Computed values

r2SCAN+U gives Zn2Co2FeO5 [C2] a theoretical minimum direct band gap of 0.42 eV.
r2SCAN+U gives Cd4Zn7CoMo12O48 [P1] a rigidity modulus of 35 GPa and a modulus of elasticity of 98 GPa.
r2SCAN meta-GGA predicts that LaNiO3 [R-3c] has a rigidity modulus of 80 GPa and a modulus of elasticity of 210 GPa.
r2SCAN meta-GGA predicts that monoclinic FeY2Li2S5 [P21/m] has a volume per atom of 20.3 Å^3/atom.
r2SCAN meta-GGA gives a (311)-oriented monoclinic BiTlKF6 surface [P21/c] a surface energy σ of 0.26 J/m^2.
HSE06 hybrid DFT gives tetragonal GaKTe2 [I-42d] a formation enthalpy of -0.79 eV per atom.
r2SCAN meta-GGA gives cubic FeSe2 a volume per atom of 16.0 Å^3/atom. Experimentally, FeSe2 (Pnnm) has a volume of 16.51 Å³/atom (148 K, diffraction).
r2SCAN+rVV10 predicts that Ni2TeS [C2/m] has a volume per atom of 17.1 Å^3/atom.